Computed values

ordered Hf0.5Zr0.5Si0.5Ge0.5O4 (space group I-4) by DFT-PBEsol → cell volume per atom 10 Å³/atom
NbAs (niobium monoarsenide) (space group I4_1md) by DFT (r2SCAN) → cell volume per atom 18 Å³/atom [experiment: volume = 17.39 Å³/atom (diffraction)]
NiCr2Se4 (space group Fd-3m) by PET-OMat-S (machine-learned potential) → cell volume per atom 19 Å³/atom
YAlO3 (yttrium monoaluminate) (space group R-3c), (11-20) slab, 5.3 Å film by DFT (r2SCAN) → ionization energy 6.6 eV
sinoite (disilicon dinitride oxide), Ga_Si, 1 in 12 by WC (remark: doubtful: it includes the strain energy of another functional's geometry) → ΔE_sub 4.1 eV
zinc-blende ZnS (space group F-43m), (1 1 0) slab, 13.3 Å film by DFT-PBE → ionization energy 6.0 eV [experiment: ionisation energy = 7.5 eV ((110) face, photoemission)]
RbNbO3 (rubidium niobate) (space group P4mm) by DFT-PBE → cell volume per atom 17 Å³/atom [experiment: RbNbO3 (P-1): volume = 17.27 Å³/atom (diffraction)]
ilmenite-type MnNiO3 (space group R-3), Mg substituting for Mn, 12.5% Mg by DFT-PBE (remark: not the ground state) → net spin magnetic moment per cell 35 μB, maximum atom-resolved spin moment 2.914 μB
WGeSi (space group Cmcm), (0 1 0) slab, 8.1 Å film by DFT-PBE → surface formation energy 1.8 J/m^2
TiNbGa2 (space group Pmmm), (1 1 0) slab, 11.4 Å film by DFT (r2SCAN) → workfunction 4.6 eV
TiTa (space group Cmmm), (1 0 0) slab, 4.9 Å film by PET-MAD-S 1.6 (machine-learned potential) → surface formation energy 2.3 J/m^2
ordered Mg2Si0.5Ge0.5 (space group R-3m), V_Si⁰, under +1.6% of biaxial strain in the (0001) plane ({111} on the underlying cubic axes), 24-atom cell, from the pure elements by DFT-PBE → E_f 1.9 eV